First-principles data

Task: estimate the DFT-PBE result for Br3FeRb [No. 38].
Answer: volume per atom 31.0 Å^3/atom

Task: estimate the DFT-r2SCAN result for ω-Zr [No. 191].
Answer: volume per atom 23.1 Å^3/atom
In experiments on Zr (Im-3m), the volume is 23.72 Å³/atom (diffraction).

Q: What does r2SCAN+rVV10 give for YAg2BiSe4 [C2/m]?
A: The volume per atom is 24.1 Å^3/atom.

Q: What does DFT-r2SCAN give for AgC4N3 [No. 167]?
A: The volume per atom is 13.5 Å^3/atom.

Task: estimate the r2SCAN+rVV10 result for PbRa4Te5 [No. 139].
Answer: volume per atom 44.6 Å^3/atom

Q: What does DFT-r2SCAN give for BaLi2O2 [No. 62]?
A: The volume per atom is 12.5 Å^3/atom.

Q: What does DFT-r2SCAN give for I3LiV [No. 161]?
A: The volume per atom is 30.1 Å^3/atom.

Task: estimate the r2SCAN+rVV10 result for CrGaTe3 [No. 160].
Answer: volume per atom 28.6 Å^3/atom

Q: What does DFT-r2SCAN give for CaRu3Si2 [No. 191]?
A: The volume per atom is 16.2 Å^3/atom.

Q: What does DFT-r2SCAN give for cristobalite-type AsBO4?
A: The volume per atom is 11.4 Å^3/atom.
When AsBO4 (I-4) is measured, the volume is 11.26 Å³/atom (diffraction).

Task: estimate the DFT-r2SCAN result for AlMgSc2 [No. 225].
Answer: volume per atom 20.7 Å^3/atom

Task: estimate the r2SCAN+rVV10 result for CuCl [P42/ncm] (no spin).
Answer: volume per atom 20.9 Å^3/atom
In experiments on CuCl (P63mc), the volume is 21.25 Å³/atom (diffraction).

Task: estimate the r2SCAN+rVV10 result for Tl2PdBr4 [Pmma].
Answer: volume per atom 29.1 Å^3/atom

Task: estimate the DFT-PBE result for B5Nb4Ni [No. 63].
Answer: volume per atom 10.8 Å^3/atom

Q: What does r2SCAN+rVV10 give for Li2PbI4 [I4/mmm]?
A: The volume per atom is 34.1 Å^3/atom.

Task: estimate the r2SCAN+D4 result for N2O2S3 [No. 15].
Answer: volume per atom 17.1 Å^3/atom

Q: What does DFT-r2SCAN give for IrPb [No. 191]?
A: The volume per atom is 21.4 Å^3/atom.
As measured, IrPb (P63/mmc) has a volume of 19.21 Å³/atom (diffraction).

Q: What does DFT-r2SCAN give for Y2S3 [Fddd]?
A: The volume per atom is 26.1 Å^3/atom.
In experiments on Y2S3 (P21/m), the volume is 23.57 Å³/atom (293 K, diffraction).

Q: What does DFT-r2SCAN give for CoLu2O6Tc [No. 11]?
A: The volume per atom is 11.2 Å^3/atom.

Q: What does r2SCAN+rVV10 give for CsO3V [No. 57]?
A: The volume per atom is 18.6 Å^3/atom.
Experimentally, it has a volume of 19.11 Å³/atom (diffraction).

Q: What does r2SCAN+U give for Ba2Sr5V2O11 [I4/mmm]?
A: The volume per atom is 15.5 Å^3/atom.

Task: estimate the DFT-r2SCAN result for B11C3Li2 [No. 6].
Answer: volume per atom 7.2 Å^3/atom

Task: estimate the r2SCAN+U+rVV10 result for Li2MoO3 [No. 2].
Answer: volume per atom 9.2 Å^3/atom

Q: What does DFT-r2SCAN give for CsIO4 [No. 62]?
A: The volume per atom is 21.2 Å^3/atom.
When CsIO4 (Pnma) is measured, the volume is 21.20 Å³/atom (diffraction).